Simulation summary

Formula; Space group; System; observed; Theory; Remark; Result
gamma-molybdenum monocarbide; P-6m2, hexagonal; under 5 GPa; "MoC (fcc, Fm-3m) at ambient pressure: resistivity 49 μΩ cm; MoC (hexagonal) at ambient pressure: resistivity 50 μΩ cm; MoC (phase not stated) at ambient pressure: electron–phonon coupling constant 0.67"; r²SCAN; -; "resistivity from phonons at 300 K (in the basal plane) 7.370 μΩ cm; resistivity from phonons at 300 K (along c) 9.437 μΩ cm; electron-phonon coupling constant λ 0.178; electrons' mean free path at 300 K 23.78 nm"
rock salt lead telluride; -; -; shear modulus 22.6 GPa, Young's modulus 54.1 GPa (300 K, from measured sound speeds, ultrasonic pulse-echo), C11 108 GPa (NaCl structure, single crystal, 298 K, ultrasonic), C12 7 GPa (single crystal, 300 K), C44 13.43 GPa (rock salt, 300 K); LDA; -; "shear modulus (Hill average) 29.79 GPa; Young's modulus (Hill average) 74.39 GPa; elastic constant C11 139.1 GPa; elastic constant C12 4.46 GPa; elastic constant C44 16.02 GPa"
bcc potassium; -; -; plasma energy 3.84 eV (300 K, extrapolated from infrared, Drude fit from infrared); LDA; -; "density of states within about 0.2 eV of the Fermi level 0.663 states/eV per atom; mean Fermi velocity 8.673 10⁵ m/s; Drude plasma energy (mean over directions) 4.702 eV; resistivity times mean free path, ρλ (mean over directions) 19.14 10⁻¹⁶ Ω m²"
rock-salt TiC; Fm-3m; +1.6% biaxial strain in the (110) plane, other dimensions held; -; r²SCAN; -; lowest optical phonon at the zone centre (negative if imaginary) 466.2 cm⁻¹
half-Heusler SnAuMg; -; -; -; PBEsol; without LO-TO splitting; highest zone-center phonon frequency 211 cm-1
Al4As3P; P-43m; -; -; r²SCAN; -; "hole mass (harmonic mean over directions) 0.287 m_e; energy of mixing from AlAs and AlP in the F-43m structure 5.058 meV/atom"
tetragonal ordered Nb0.5Ta0.5C; P4/nmm, tetragonal; -; -; revPBE; doubtful: it includes the strain energy of another functional's geometry; formation energy -0.6 eV/atom
ZnO; F-43m; -; ZnO (wurtzite, P63mc): hole mass 0.59 m_e (single value), shear modulus 45 GPa, Young's modulus 124 GPa; PBEsol; -; "hole mass (harmonic mean over directions) 0.328 m_e; shear modulus (Hill average) 39.55 GPa; Young's modulus (Hill average) 108.8 GPa; elastic constant C11 170.6 GPa; elastic constant C12 132.5 GPa"
SrAlGeH; P3m1; +2% biaxial strain in the (0001) plane; -; GLLB-SC; -; hole mass (harmonic mean over directions) 1.153 m_e
tetragonal AlCoRhTi; P4mm, tetragonal; -; -; r²SCAN; -; calculated band gap 0.0 eV
NiB; Cmcm; -; -; PBE; -; "density of states within about 0.2 eV of the Fermi level 0.286 states/eV per atom; mean Fermi velocity 4.560 10⁵ m/s; Drude plasma energy (mean over directions) 4.950 eV; resistivity times mean free path, ρλ (mean over directions) 10.89 10⁻¹⁶ Ω m²"
rhombohedral ordered Mg0.5Zn0.5Se; R-3m, rhombohedral; -; -; PBEsol; -; "lattice constant a 3.793 Å; lattice constant c 18.59 Å; density 5.326 g/cm³; mean distance to the nearest neighbour 2.664 Å; shortest distance from Mg to its first shell of neighbours 2.721 Å; longest distance from Mg to its first shell of neighbours 2.721 Å"
B3 aluminum antimonide; -; uniaxially strained by +0.75% along [111]; "unstrained AlSb (cubic, F-43m): density 4.26 g/cm³ (298 K); unstrained AlSb (sphalerite, F-43m): a = 6.136 Å (298 K)"; PBEsol; -; "lattice constant a 6.164 Å; density 4.218 g/cm³; mean distance to the nearest neighbour 2.667 Å; shortest distance from Sb to its first shell of neighbours 2.667 Å; longest distance from Sb to its first shell of neighbours 2.675 Å; mean transverse strain -0.165 %"
trigonal ordered Mg0.5Zn0.5O; P3m1, trigonal; (0001) in-plane biaxial strain of +1%; -; PBEsol on HSE06 bands + spin-orbit coupling; -; "electron mobility at 300 K (mean over directions) 174.7 cm²/(V s); electron mobility at 300 K (in the strained plane, on average) 201.2 cm²/(V s); electron mobility at 300 K (normal to the strained plane) 121.7 cm²/(V s)"
trigonal diniobium carbide (Nb2C); P-3m1, trigonal; under 3 GPa; -; r²SCAN; -; "density of states within about 0.2 eV of the Fermi level 0.339 states/eV per atom; mean Fermi velocity 3.456 10⁵ m/s; resistivity times mean free path, ρλ (mean over directions) 24.75 10⁻¹⁶ Ω m²; resistivity times mean free path, ρλ (in the basal plane) 26.09 10⁻¹⁶ Ω m²; resistivity times mean free path, ρλ (along c) 22.44 10⁻¹⁶ Ω m²"
rhombohedral potassium niobate; -; (0001) in-plane biaxial strain of -2.25%; unstrained KNbO3 (orthorhombic, Amm2): thermal conductivity 4 W/(m K); PBEsol; -; "lowest optical phonon at the zone centre (negative if imaginary) 170.8 cm⁻¹; mean lattice thermal conductivity at 300 K 9.014 W/(m K); lattice thermal conductivity across the c axis at 300 K 8.948 W/(m K); lattice thermal conductivity along the c axis at 300 K 9.146 W/(m K); mean lattice thermal conductivity at 300 K with a single isotope of each element 9.066 W/(m K)"
orthorhombic iron diselenide; -; -; volume 16.61 Å³/atom (diffraction); PET-MAD-S 1.6 (machine-learned potential); -; volume 17 Å³/atom
tetragonal thallium indium diselenide; I4/mcm, tetragonal; -; band gap 1.22 eV (single crystal, 300 K, indirect); WC; -; calculated band gap 0.5 eV
orthorhombic VTa2CN2; Amm2, orthorhombic; -; -; PBEsol; -; phonon-limited resistivity at 300 K 22 μΩ cm
tetragonal B2AsSb; P-4m2, tetragonal; (001) in-plane biaxial strain of -2.25%, no out-of-plane cell relaxation; -; LDA; -; "energy relative to the unstrained cell 16.20 meV/atom; mean in-plane stress, positive in tension -7.664 GPa"
3R-RhCuO2; -; -; -; r²SCAN; -; hole mass (harmonic mean over directions) 2.209 m_e
cesium silver bismuth chloride double perovskite; -; -; -; MS2; -; calculated smallest direct gap 2.936 eV
trigonal AlBaSiH; P3m1, trigonal; -; -; PBEsol on HSE06 bands + spin-orbit coupling; doubtful; "electron mobility at 300 K (mean over directions) 123.1 cm²/(V s); electron mobility at 300 K (in the basal plane) 161.9 cm²/(V s)"
Na; Im-3m; +1% biaxial strain in the (110) plane, other dimensions held; unstrained Na (Im-3m): plasma energy 5.7 eV (by fitting optical data); PBE; -; "density of states within about 0.2 eV of the Fermi level 0.461 states/eV per atom; mean Fermi velocity 10.69 10⁵ m/s; Drude plasma energy (mean over directions) 5.974 eV; resistivity times mean free path, ρλ (mean over directions) 14.20 10⁻¹⁶ Ω m²"
trigonal Au3CsTe2; P-3m1, trigonal; -; -; SCAN; -; volume 35 Å³/atom
antifluorite lithium telluride; Fm-3m, cubic; under 1.5 GPa; -; PBEsol; without LO-TO splitting; highest zone-center phonon frequency 329 cm-1
4H hexagonal silver; -; P63/mmc before relaxation; volume 18.04 Å³/atom (diffraction); MEAM (force field); -; volume 17 Å³/atom
alpha-germanium; -; under 1 GPa; "Ge (Fd-3m) at ambient pressure: electron mobility 3900 cm²/(V s) (low field); Ge (diamond cubic, Fd-3m) at ambient pressure: hole mobility 0.19 m²/(V s) (298 K)"; PBEsol on HSE06 bands + spin-orbit coupling; -; "electron mobility at 300 K (mean over directions) 3250 cm²/(V s); hole mobility at 300 K (mean over directions) 1904 cm²/(V s)"
cubic WSi; Pm-3m, cubic; -; -; PBEsol; -; "density 12.64 g/cm³; mean distance to the nearest neighbour 2.625 Å; lattice constant a 3.031 Å; mean distance from the Si site to its 8 nearest neighbours 2.625 Å"
orthorhombic SnCa; Cmcm, orthorhombic; -; -; LDA; -; "density of states within about 0.2 eV of the Fermi level 0.505 states/eV per atom; mean Fermi velocity 4.144 10⁵ m/s"
tetragonal B2NP; P-4m2, tetragonal; -; -; GLLB-SC; -; mean electron effective mass 0.31 m_e
tetragonal ZnBeS2; P-4m2, tetragonal; uniaxially strained by -0.5% along [100]; -; r²SCAN; -; "hole mass (harmonic mean over directions) 0.460 m_e; energy relative to the unstrained cell 0.183 meV/atom; uniaxial stress, positive in tension -0.648 GPa"